[r²SCAN+rVV10] AuIn2(100) slab (space group P4/nmm, No. 129), film thickness 7.1 Å (remark: doubtful: it includes the strain energy of another functional's geometry): surface energy = 0.56 J/m²
[LDA] GeSe (space group I4/mmm): volume = 20.8 Å³ per atom [lab value: GeSe (Pnma): volume = 22.91 Å³/atom (diffraction)]